DFT results

CHGNet 0.3.0 (machine-learned potential) gives NbAs2 in C2/m (+4.5% shear strain between [010] and [100]) an elastic strain energy of 2.741 meV atom⁻¹ and a shearing stress of 1.125 GPa. LDA gives HfZr2TiO8 in Pmm2 (at 10 GPa) a distance from Zr to its farthest first-shell neighbor of 2.342 Å and a dilatation ΔV/V of -4.359 %. PBE predicts that cubic CuRu2P2I2 in #216 (under uniaxial strain of +0.5% in the [111] direction) has an atomic volume of 21.5 Å³/atom. PBEsol gives orthorhombic PdNiSi (palladium nickel silicide) in #38 an atomic volume of 12.5 Å³/atom. r2SCAN gives In3GaAlP5 in R3m an atomic volume of 23.5 Å³/atom. PET-OMat-S (machine-learned potential) gives NaCl-type TbN (under uniaxial strain of +0.8% in the [111] direction) an elastic strain energy of 0.893 meV atom⁻¹ and a uniaxial tensile stress (negative in compression) of 2.337 GPa. LDA predicts that rhombohedral InAlP2 (indium aluminum phosphide) in #160 (under uniaxial strain of +1.2% in the [11-20] direction) has an average electron effective mass of 0.37 m0. LDA predicts that Ba2HfZrO6 in Fm-3m (on the lattice of Ba2ZrTiO6) (remark: without LO-TO splitting) has a maximum zone-center phonon frequency (no LO-TO splitting) of 913 cm⁻¹. LDA predicts that monoclinic Te in #12 has an atomic volume of 31.4 Å³/atom. When Te (P3121) is measured, the volume is 33.99 Å³/atom (diffraction). PBEsol gives orthorhombic VWN2 (vanadium tungsten nitride) in #44 an a-axis length of 2.802 Å, a cell parameter along the b axis of 5.473 Å, a cell length c of 4.832 Å, a volumetric mass density of 11.77 g cm⁻³, a mean nearest-neighbour distance of 2.109 Å and a shortest N nearest-neighbour distance of 2.107 Å. MACE-MPA-0 (machine-learned potential) gives GaInAl2O6 in P-3m1 a bulk modulus K of 188 GPa. PBE0@PBE gives a sheet of Bi2InSbSe6 (remark: doubtful) an E_vac − E_VBM of 6.42 eV. rev-vdW-DF2 predicts that cubic Laves phase CaPt2 has an atomic volume of 18.8 Å³/atom. HSE06 predicts that orthorhombic Pb4SSeTe2 in #25 (remark: doubtful: the step to a band edge, which was taken from another method's bands, may not hold here) has a calculated bandgap of 1.00 eV. SevenNet-l3i5+D3(BJ) (machine-learned potential) predicts that rhombohedral BiOF in #166 has an atomic volume of 15.4 Å³/atom. In the lab, BiOF (P4/nmm) shows a volume of 14.66 Å³/atom (diffraction). PBE gives tetragonal TiVO4 (titanium vanadium oxide) in #119 (under uniaxial strain of +2.4% in the [001] direction) an average strain perpendicular to the loading direction of -0.693 %. PBEsol predicts that a sheet of MoSSe (ε_biax = -2% in plane) (remark: doubtful) has an electron affinity χ of 3.59 eV. PBEsol predicts that anhydrite (CaSO4) in #63 has a distance from S to its farthest first-shell neighbor of 1.485 Å. PBEsol gives BaSO3 in P21/m (on the lattice of PbSO3) a mean nearest-neighbour distance of 1.759 Å and an average of the 9 shortest interatomic distances from the Ba site of 2.732 Å. PBE predicts that monoclinic Sn2SSe3 in #5 (remark: doubtful: it relaxed to a cell whose proportions differ from the given one's by over 8%) has a hole eff. mass (directional harmonic avg.) of 0.626 m0. vdW-DF-cx gives trigonal VNbS2Se2 in #156 (with the lattice vectors of MoNbS2Se2) an average DOS within approximately ±0.2 eV of the Fermi level of 0.671 states/eV per atom, a spin polarization near EF of -18.83 % and a maximum site-projected spin moment of 0.785 Bohr magnetons. GFN1-xTB (tight binding) predicts that rhombohedral B4NP3 in #160 has an atomic volume of 10.5 Å³/atom. SevenNet-l3i5 (machine-learned potential) predicts that hexagonal SiSn in #194 has a bulk modulus K of 50 GPa. r2SCAN+D3(BJ) gives monoclinic Zr3TaS8 (zirconium tantalum sulfide) in #10 (with the lattice vectors of Zr3TaSe8) a mean nearest-neighbour distance of 2.540 Å and an average of the 3 shortest interatomic distances from the S site of 2.569 Å.